Simulation summary

Compound; Space group; Case; expt.; Method; Result
Zr2GeTiO8; I-4; on the lattice of Zr2GeSiO8; -; GGA-PBEsol; theoretical minimum direct band gap 3.590 eV
strontium tantalum oxide (Sr2Ta2O7); #12; -; Sr2Ta2O7 (Cmcm): band gap 4.6 eV; HSE03+SOC; theoretical minimum direct band gap 6.057 eV
zinc bismuth iodide (Zn3BiI3); #6; -; -; HSE12s; theoretical minimum direct band gap 1.050 eV
lithium niobium osmium silicide (LiNbOsSi); #216; -; -; HSE; "theoretical minimum direct band gap 2.203 eV; directionally averaged hole effective mass (harmonic mean) 0.436 m_e"
scandium indium nitride (Sc5InN6); #10; -; -; optPBE-vdW; theoretical minimum direct band gap 0.605 eV
SnHg2TeSSe; P21; -; -; HSE; theoretical minimum direct band gap 1.962 eV
tin telluride (SnTe2); #43; using the GeTe2 cell parameters; -; HSE; theoretical minimum direct band gap 1.013 eV
MgPb4SSe4; #160; -; -; HSE; "theoretical minimum direct band gap 1.720 eV; directionally averaged hole effective mass (harmonic mean) 0.783 m_e"
GeLi2RaSe4; #121; -0.8% equibiaxial strain in (001); -; B3PW91; "theoretical minimum direct band gap 2.836 eV; energy relative to the unstrained structure 0.755 meV/atom; direction-averaged in-plane stress σ_ip (positive for tension) -0.515 GPa"
ordered Cs0.5Rb0.5Te; #26; +2% equibiaxial strain in (001); -; LMBJ; theoretical minimum direct band gap 1.781 eV
ZrO2; C2/m; on the lattice of SnO2; unstrained ZrO2 (monoclinic, P21/c): smallest direct gap 5.3 eV (electron energy loss spectroscopy); HSEsol; theoretical minimum direct band gap 6.021 eV
In4PAsSb2; Pmm2; at 3 GPa; -; r²SCAN+D3(BJ); theoretical minimum direct band gap 0.375 eV
ordered Ga0.8Al0.2P0.8As0.2; #44; -0.8% equibiaxial strain in (010); -; DD-r²SCANH; theoretical minimum direct band gap 2.206 eV
barium strontium tungsten oxide (Ba2SrWO6); #225; -; -; HSEsol; theoretical minimum direct band gap 4.311 eV
cesium gold silver arsenide (Cs4AuAgAs2); #12; -; -; GW (G₀W₀@r²SCAN); theoretical minimum direct band gap 1.801 eV
lutetium aluminum niobium oxide (LuAlNb2O8); #8; -; -; WC; theoretical minimum direct band gap 3.308 eV